Computed values

Formula  Symmetry  Case  experimental value  Functional  Calculated band gap [eV]
C7H3F2N  P21/m  at 2 GPa  -  DSH  5.91
dilead molybdate  I4mm  -  Pb2MoO5 (C2/m): band gap = 4.25 eV (single crystal, optical absorption edge)  DD-r²SCANH  4.11
ordered GaSe0.625S0.375  P3m1  -  -  MS1  1.58
Ti2Se3  R-3m  +1% strain applied along the [11-20] axis  -  HSE06  0.00
Na9AsTe3  Pm-3m  -  -  WC  0.59
AuSrO2  C2/m  -0.5% strain applied along the [010] axis  -  r2SCAN  1.77
PdMnSeS3  Cm  +1.6% strain along [010], no Poisson relaxation  -  M06-SX  0.00
AuScBaTe3  Cmcm  -2.4% (001) biaxial strain  -  AM05  0.19
AlWO4  C2/m  +2% (100) biaxial strain  -  HSE06  2.27
CsAlTe2  Immm  at 4 GPa  -  HSE06  1.95
COSe  R3m  same cell size and shape as COS  -  HSE06+D3  5.08
C14H9I  Pnma  P = 3 GPa  -  DD-RSH-CAM  3.78